First-principles data

compound	space group	system	method	remark	result	measured
rocksaline MgMoN<sub>2</sub>	-	uniaxial strain ∥ [0001]: -1%	TM	-	energy relative to the unstrained structure 1.635 meV/atom; σ (uniaxial, tension positive) -5.166 GPa	-
Rh<sub>2</sub>In<sub>2</sub>Sn	P-3m1	(0001) biaxial strain, ε = +3%	hybrid DFT (HSE06)	-	calculated E<sub>gap</sub> 0.00 eV	-
MnAl	P4/mmm	under 10 GPa pressure	rVV10	-	volume per atom 12.1 Å³/atom	-
BaGaSi	P-6m2	-	GAM	-	average DOS within approximately ±0.4 eV of the Fermi level 0.532 states/eV per atom	-
V5Ni	Cmmm	at 4.5 GPa	DFT-PBEsol	without LO-TO splitting	highest Γ-point phonon frequency 315 1/cm	-
NbAs	P4/nmm	-	AM05	-	volume per atom 17.0 Å³/atom	NbAs (I41md): volume 17.39 Å³/atom (diffraction)
ZnSe	-	+3% strain along [001], no Poisson relaxation	evGW0@PBEsol	-	calculated lowest direct band-gap energy E<sub>dir</sub> 2.333 eV	ZnSe (F-43m): band gap 2.7 eV (p-type)
MgHfCuZn	F-43m	-	WC	-	calculated E<sub>gap</sub> 0.00 eV	-